Simulation summary

Formula, Space group, Case, Functional, Remark, Top optical phonon [cm⁻¹], experimental value
A15 V3Sb, Pm-3n, -, HSE, without LO-TO splitting, 287, -
AlTi5, "P-6m2, hexagonal", at a pressure of 10 GPa, r²SCAN, without LO-TO splitting, 373, -
ZrNbV4, "F-43m, cubic", "ε_[111] = -1%, uniaxial", r²SCAN, without LO-TO splitting, 286, -
CsCl-type PdCu, -, "(111) biaxial strain, ε = -1.5%", DFT-LDA, without LO-TO splitting, 249, -
BaPdZnGa, "R3m, rhombohedral", -, GGA-PBEsol, without LO-TO splitting, 205, -
Sc2In2YN5, "R-3m, rhombohedral", -, PET-OMAD-S (machine-learned potential), without LO-TO splitting, 615, -
delafossite copper indium oxide, "R-3m, rhombohedral", -, SevenNet-0 (machine-learned potential), without LO-TO splitting, 643, "highest zone-centre phonon = 678 cm⁻¹ (3-layer polytype, powder, Raman)"
BaMgCu2P2, "P-3m1, trigonal", "biaxially strained by +1% in the (11-20) plane, cell otherwise fixed", GGA-PBEsol, without LO-TO splitting, 273, -
Y2AlSi2, "Immm, orthorhombic", "(001) biaxial strain, ε = +0.5%", GGA-PBEsol, without LO-TO splitting, 367, -
CsRbSn2F6, "Pm, monoclinic", fixed CsRbGe2F6 cell, HSE, without LO-TO splitting, 510, -
MgIn2SeS2Te, P1, -, r²SCAN, without LO-TO splitting, 325, -
Ga2TeSe, P-6m2, -, r2SCAN+D3(BJ), without LO-TO splitting, 299, -
AgInSn2, P4/mmm, -, r²SCAN, without LO-TO splitting, 102, -
Rb2PbSb2, Ibam, on the lattice of Cs2PbSb2, HSE, without LO-TO splitting, 146, -
CaCdAsH, "P63mc, hexagonal", "ε_[11-20] = +1%, uniaxial", r²SCAN, without LO-TO splitting, 1358, -
Ti2SiGeO8, I-4m2, on the lattice of Hf2SiGeO8, SevenNet-0 (machine-learned potential), without LO-TO splitting, 846, -